Simulation summary

We ran DFT (LDA) on BiAgCs2Br6 double perovskite (pressurized to 3 GPa) and found that its calculated direct band gap is 2.188 eV. Experiment gives BiAgCs2Br6 (Fm-3m) a smallest direct gap of 2.5 eV (film, optical absorption).
We ran AM05 on Ni3ZnO7 in R-3 and found that its calculated direct band gap is 0.813 eV.
We ran mBJ on Zn2Be2MgS5 in R3m (-3% equibiaxial strain in (10-10), other strain components zero) and found that its calculated direct band gap is 4.400 eV.
When SnPbO3 in C2/m (biaxial ε∥ = -1.5%, (001) plane) is calculated with r²SCAN+rVV10, the calculated direct band gap is 2.428 eV. As measured, unstrained SnPbO3 (Fd-3m) has a band gap of 2.8 eV (powder, UV-vis diffuse reflectance).
We ran sX-LDA on LiKRbP in P63mc and found that its calculated direct band gap is 0.325 eV.
We ran DFT-PBEsol on Sr2Ca2SbBiO in I4mm and found that its calculated direct band gap is 0.789 eV.
When orthorhombic CdCu2GeS4 (uniaxial strain ∥ [001]: -0.8%) is calculated with DFT-PBEsol, the calculated direct band gap is 0.485 eV. In experiments on unstrained CdCu2GeS4 (Pmn21), the band gap is 2.04 eV (powder, external quantum efficiency edge).
When rock-salt GaN in Fm-3m is calculated with DD-RSH-CAM, the calculated direct band gap is 4.313 eV. As measured, GaN (wurtzite, P63mc) has a band gap of 3.44 eV (300 K).
When InB3N4 in Cm is calculated with DFT-r2SCAN, the calculated direct band gap is 0.522 eV.
When ordered CdSe0.125S0.375Te0.5 in C2 is calculated with LAK, the calculated direct band gap is 1.372 eV.
We ran r²SCANh on InMn2CuS4 in I-42m (constrained to the CuMn2InSe4 lattice) and found that its calculated direct band gap is 1.796 eV and its largest atomic spin magnetic moment is 4.557 μ_B.
We ran rMGGAC on ordered Mg0.5Cd0.5S in P4/mmm (pressurized to 6 GPa) and found that its calculated direct band gap is 2.929 eV.
When 4H-GaSe is calculated with RS-DDH, the calculated direct band gap is 1.902 eV. In the lab, GaSe (P63mc) shows a band gap of 2.3 eV (film, 3 layers, 77 K, scanning tunnelling spectroscopy).
We ran SG4 on ZrLiCsF6 in P312 (biaxial ε∥ = -3%, (0001) plane) and found that its calculated direct band gap is 7.156 eV.
We ran DFT-PBEsol on cotunnite HfO2 in Pnma (+2% axial strain along [010] at fixed cross-section) and found that its calculated direct band gap is 3.434 eV. In the lab, unstrained HfO2 (monoclinic, P21/c) shows a smallest direct gap of 5.61 eV (powder, 300 K, diffuse reflectance).
When RbLiSnF6 in P312 is calculated with MS2, the calculated direct band gap is 6.249 eV.
We ran GW (G₀W₀@r²SCAN) on InCu2TlCl6 in R-3 (-2.25% axial strain along [11-20] at fixed cross-section) and found that its calculated direct band gap is 2.797 eV.
When Al3In3As2Sb4 in P3m1 is calculated with DFT-HSE06, the calculated direct band gap is 0.222 eV.
We ran evGW0@r²SCAN on Cd4GeSiO8 in P2/m (+2.4% biaxial strain in the (010) plane) and found that its calculated direct band gap is 1.759 eV.
We ran DFT-HSE06 on ordered Ba0.25Sr0.75ZrO3 in P-42m and found that its calculated direct band gap is 5.153 eV.
We ran DFT-HSE06 on GaBPAs in R3m (+2.4% equibiaxial strain in (0001), other strain components zero) and found that its calculated direct band gap is 1.716 eV, its strain energy per atom is 14.82 meV per atom and its mean biaxial stress (tension positive) is 5.632 GPa.
We ran revM06 on GaTlF6 in R-3 (+3% equibiaxial strain in (0001), other strain components zero) and found that its calculated direct band gap is 7.149 eV.
We ran DFT-r2SCAN on HgLi2GeS2Se2 in Fmm2 (constrained to the Li2HgSiS2Se2 lattice) and found that its calculated direct band gap is 1.626 eV.
When HgCl2 in Pnma (+4.5% equibiaxial strain in (100), other strain components zero) is calculated with evGW0@r²SCAN, the calculated direct band gap is 6.169 eV. Experiment gives unstrained HgCl2 (Pnma) a band gap of 4.4 eV.